Computed values

Ba2CoWO6 (#225)
functional: WC
density of states within about 0.4 eV of the Fermi energy: 0.329 states/eV per atom
spin polarisation in the vicinity of the Fermi level: -93.89 %
max. atomic spin moment m_s: 2.558 Bohr magnetons
lab value: ordered moment 2 μB (for Co, at 2 K, by neutron diffraction, on a powder)